Computed values

| Formula | Symmetry | System | experimental value | Method | Result |
|---|---|---|---|---|---|
| iron arsenide sulfide | P2_1/c, no. 14 | - | a = 5.761, b = 5.684, c = 5.767 Å (single crystal, 298 K, single-crystal X-ray diffraction, on the paper's own axes) | GGA-PBEsol | lattice constant a 5.656 Å; lattice constant b 5.587 Å; lattice constant c 5.678 Å |
| YNaAsBr | R3m, no. 160 | (11-20) surface plane, 8.2 Å film | - | HSE06@PBE | calculated band gap 2.4 eV |
| Mg3TeSe2 | Cmc2_1, no. 36 | - | - | GGA-PBEsol | mean electron effective mass 0.18 electron masses |
| NiGe | - | (001) film, about 12 Å thick, with Si for the outermost Ge | - | DFT-LDA | density of states within about 0.2 eV of the Fermi level 0.425 states/eV per atom |